Computed values

When Cs2TeCl6 (Fm-3m) is measured, the volume is 31.65 Å³/atom (diffraction). According to DFT (PBEsol), vacancy-ordered double perovskite Cs2TeCl6 (Fm-3m) has a volume of 31.5 Å³ per atom.
At the PET-MAD-S 1.6 (machine-learned potential) level, ordered Sn₀.₂₅Ge₀.₇₅ (Cmcm, No. 63) shows a formation energy of 0.03 eV per atom.